Hf at the Sn position in a sheet of S6Sn2Ti (1/6 substitution) was studied in HSE06 hybrid DFT (remark: doubtful: the step to a band edge, which was taken from another method's bands, may not hold here), where its CBM depth below vacuum equals 5.47 eV.

Within r2SCAN meta-GGA, CN5NbTa4W [Pm, monoclinic] is found to have an electronic density of states near the Fermi level (within about 0.4 eV) of 0.130 states/eV per atom.

A neutral Si antisite on the Ge site (site 1 of 2) in ordered Si0.5Ge2.5N4 [I-4, tetragonal] (relative to the pure elements, supercell of 28 atoms) was studied in PBE+D3 (remark: doubtful: it includes the strain energy of another functional's geometry), where its E_f equals -2.63 eV.

Experimentally, AlN (P63mc) has an ionisation energy of 9.5 eV (air-exposed epitaxial film, unchanged after sputter and anneal, synchrotron ARUPS). The (110) facet of 3C-AlN (film thickness 6.2 Å) was studied in PBE+D3, where its valence band maximum below the vacuum level equals 5.68 eV.

Within DFT (PBEsol), As at the P position in NbP [I41md, tetragonal] (1/18 substitution) is found to have a lattice parameter a of 3.326 angstrom, a c lattice constant of 11.30 angstrom, an average distance from the dopant site to its 6 nearest neighbors of 2.568 angstrom and a change in cell volume per atom of 0.566 %.

Within r2SCAN meta-GGA, a neutral P vacancy (site 1 of 5) in ordered Ga0.4Al0.6P [Cm, monoclinic] (relative to the pure elements, supercell of 30 atoms) is found to have an E_f of 4.33 eV.

Co2FeSi6 [P-3m1, trigonal] was studied in DFT (PBEsol), where its electronic density of states near the Fermi level (within about 0.2 eV) equals 0.520 states/eV per atom.

Ge3N3P5Sn3 [P-6, hexagonal] was studied in MACE-MPA-0 (machine-learned potential) (remark: doubtful: it relaxed to a cell whose proportions differ from the given one's by over 8%), where its cell volume per atom equals 20.3 Å³/atom.

A neutral C vacancy in CGeSi10 [P1, triclinic] (supercell size: 48 atoms) was studied in DFT (PBE), where its mean radial shift ⟨Δr⟩ of the defect's first neighbours (negative if inward) equals 0.046 angstrom and its largest displacement magnitude among host-lattice atoms equals 0.287 angstrom.

Within SevenNet-0 (machine-learned potential), Fe at the Ru position in B2Ru [Pmmn, orthorhombic] (1/8 substitution) is found to have a substitution energy E_sub of 0.49 eV.

Within Stillinger-Weber (force field), ordered ZnSe0.4Te0.6 [R3m, rhombohedral] is found to have a G_Hill of 28.08 GPa, a polycrystalline Young's modulus (Hill) of 74.27 GPa, an elastic tensor component C11 of 122.1 GPa, an elastic tensor component C12 of 57.43 GPa, an elastic tensor component C13 of 44.03 GPa and an elastic tensor component C33 of 99.37 GPa.

When bulk NbSe2 (P-6m2) is measured, the band gap is 0 eV (a metal, no gap). A freestanding sheet of 4H-NbSe2 [P-6m2, hexagonal] (2-layer slab) was studied in DFT-LDA, where its theoretical band-gap energy equals 0.00 eV.

A (001) slab of Si2Ti (t ≈ 11 Å, outermost Ti atoms replaced with V) was studied in DFT (PBE), where its theoretical band-gap energy equals 0.00 eV.

Within DFT (PBEsol), RhCo2 [Immm] (remark: without LO-TO splitting) is found to have a maximum zone-center phonon frequency (no LO-TO splitting) of 238 1/cm.

A neutral Te vacancy (site 2 of 3) in a sheet of Hf3SSe2Te3 (27-atom cell) was studied in DFT (PBEsol) (remark: doubtful), where its electronic density of states near the Fermi level (within about 0.4 eV) equals 0.344 states/eV per atom.

Within DFT (PBEsol), the (110) facet of MoN [I4/mmm, tetragonal] (film thickness 6.0 Å) (remark: doubtful) is found to have an electronic density of states near the Fermi level (within about 0.2 eV) of 0.289 states/eV per atom.

Within revTPSS, a freestanding sheet of ordered In0.5Ga0.5Se (remark: doubtful: it includes the strain energy of another functional's geometry) is found to have a heat of formation of -0.52 eV per atom.

Within DFT (PBE), Nb substituting for Ti (site 1 of 3) in TaTi3Si4 [Pmmm] (1 in 12) is found to have a substitution energy E_sub of 0.48 eV.

AsCdPSn [Cc, monoclinic] was studied in r2SCAN meta-GGA, where its calculated density equals 5.204 g/cm³, its mean nearest-neighbour (NN) spacing equals 2.562 angstrom, its lattice parameter a equals 8.537 angstrom, its b equals 8.539 angstrom, its c lattice constant equals 7.262 angstrom and its conventional-cell β equals 125.7 deg.

ordered LiTa0.5Nb0.5O3 [R3, rhombohedral] was studied in DFT (PBEsol), where its directionally averaged hole effective mass (harmonic mean) equals 1.775 m_0, its ω_max(Γ) of the simulation cell equals 776.1 1/cm and its mixing energy relative to LiNbO3 and LiTaO3 in the R-3 structure equals 0.969 meV atom⁻¹.

ordered Mg0.75Zn0.25Te0.875Se0.125 [Imm2, orthorhombic] was studied in DFT (PBEsol), where its heat of formation equals -0.68 eV per atom.

Within DFT (PBEsol), MgCd2PAs [P3m1] (remark: without LO-TO splitting) is found to have a maximum zone-center phonon frequency (no LO-TO splitting) of 218 1/cm.

Within DFT (PBEsol), the (11-20) facet of C2TaTi [R-3m, rhombohedral] (film thickness 9.3 Å) is found to have a workfunction of 4.08 eV.

Within PBE0@PBE, the (0001) facet of K3P [P63/mmc, hexagonal] (film thickness 14.6 Å) is found to have a CBM depth below vacuum of 1.34 eV.